DFT results

At the PBE level, a neutral tellurium-site vacancy (V(Te)) (6-fold site) in a sheet of ordered Sb₂S₁.₅Se₀.₅Te (20-atom supercell, referenced to the pure elements) (remark: doubtful: it includes the strain energy of another functional's geometry) shows a defect formation energy of 1.2 eV.
At the LDA level, HfZr2W3N6 (P3) (remark: doubtful: it includes the strain energy of another functional's geometry) shows an energy of formation of -1.4 eV per atom.
According to HSE06@PBE, a 2D form of SrPbBr₂I₂ (C2/m, no. 12) (2-layer) has a calculated band gap of 3.5 eV.
At the PBEsol level, neutral antisite iridium on the cobalt sublattice (Ir(Co)) in IrCoGeSi (P2₁, no. 4) (supercell size: 32 atoms) shows a mean outward shift of the defect site's first shell of neighbours of 0.048 Å and a largest shift of a host atom of 0.099 Å.
According to PET-OMAD-S (machine-learned potential), PbSiGe₂ (Cm, no. 8) has a bulk modulus of 54 GPa.
At the r2SCAN+D3(BJ) level, the GaAl₂NP₂(100) surface (I-4m2, no. 119) (7.3 Å thick layer) shows an ionization potential of 5.2 eV.
At the PBEsol level, manganese-site titanium (Ti(Mn)) in C1b MnAuSb (on 1 of 8 sublattice sites) (remark: not the ground state) shows a lattice constant a of 6.342 Å, a mean distance from the doped site to its 4 nearest neighbours of 2.756 Å and a change in volume per atom of 0.077 %.
At the LDA level, the (111) surface of Sn (Fm-3m) (8.2 Å film) shows a surface energy of 0.5 J/m². When Sn (I41/amd) is measured, the mean surface energy is 0.68 J/m² (at the melting point).
At the r2SCAN level, Sc2GeSiO7 (Cm) shows a volume of 12 Å³ per atom.
According to optB88-vdW, the TlBiSeTe(11-20) surface (R3m, no. 160) (4.4 Å thick layer) has an ionization potential of 4.9 eV.
According to LDA, Fe3CoPtNi (P3m1) has an energy of formation of 0.0 eV per atom.
At the PET-OMat-S (machine-learned potential) level, Fe₂CoNiB₂ (Cm, no. 8) shows a volume of 9 Å³ per atom.
At the vdW-DF-cx level, Pd substituting for Cu (site 2 of 2) in BaCu (P63/mmc) (6.25% Pd) (remark: doubtful: the average over energy may be far from the value at the Fermi level itself, and can even change the other way) shows a density of states within about 0.4 eV of the Fermi level of 0.660 states/eV per atom.
According to r2SCAN, a neutral nitrogen-site vacancy (V(N)) (next to 3 B and 1 Ga) in GaBN₂ (P3m1, no. 156) (supercell size: 36 atoms) has a mean outward shift of the defect site's first shell of neighbours of 0.118 Å and a largest shift of a host atom of 0.429 Å.
According to r2SCAN, bcc Fe (Im-3m) has a density of states within about 0.4 eV of the Fermi level of 0.715 states/eV per atom, a spin polarisation near the Fermi level of -36.85 % and a largest spin moment on one atom of 2.680 μB. Measurements on it find an ordered moment of 2.2 μB (for Fe, by neutron scattering).
At the PBE level, RbAlHf₂SO₅ (Pmmm, no. 47) shows an energy of formation of -2.5 eV per atom.
At the HSE06 level, a (100) film of ZrTiSi2 (about 8 Å thick (on the ordered crystal's own axes), with V for the outermost Ti) shows a largest spin moment on one atom of 2.030 μB.
At the PBE+D3(BJ) level, the (101) surface plane of CuO (copper(II) oxide) (P4₂/mmc, no. 131) (10.2 Å thick layer) (remark: doubtful: it includes the strain energy of another functional's geometry) shows a surface energy of 1.0 J/m².
According to PBEsol, the 211 MAX phase Nb₂AlC(11-20) surface (7.7 Å thick layer) has a calculated band gap of 0.0 eV. Experiment gives bulk Nb2AlC (P63/mmc) a band gap of 0 eV (a metal, no gap).
At the MACE-MPA-0 (machine-learned potential) level, Yb₄SO₃ (Pm-3m, no. 221) shows a volume of 16 Å³ per atom.
According to r2SCAN, neutral antisite arsenic on the gallium sublattice (As(Ga)) in In₂GaAs₃ (I-4m2, no. 119) (30-atom supercell, referenced to the pure elements) (remark: doubtful: it includes the strain energy of another functional's geometry) has a defect formation energy of 2.1 eV.
According to revTPSS, ordered Hf₀.₅Ti₀.₅Ta₀.₅Nb₀.₅B₄ (Pmmm, no. 47) has a density of states within about 0.4 eV of the Fermi level of 0.247 states/eV per atom.
According to r2SCAN, ordered Sc₀.₅In₀.₁₂₅Al₀.₁₂₅Ga₀.₂₅N (P2/m, no. 10) has a hole mass (harmonic mean over directions) of 0.332 m_e.
At the PBEsol level, a neutral arsenic-site vacancy (V(As)) in RhNiAs (P4/nmm, no. 129) (supercell size: 24 atoms) shows a mean outward shift of the defect site's first shell of neighbours of -0.025 Å and a largest shift of a host atom of 0.046 Å.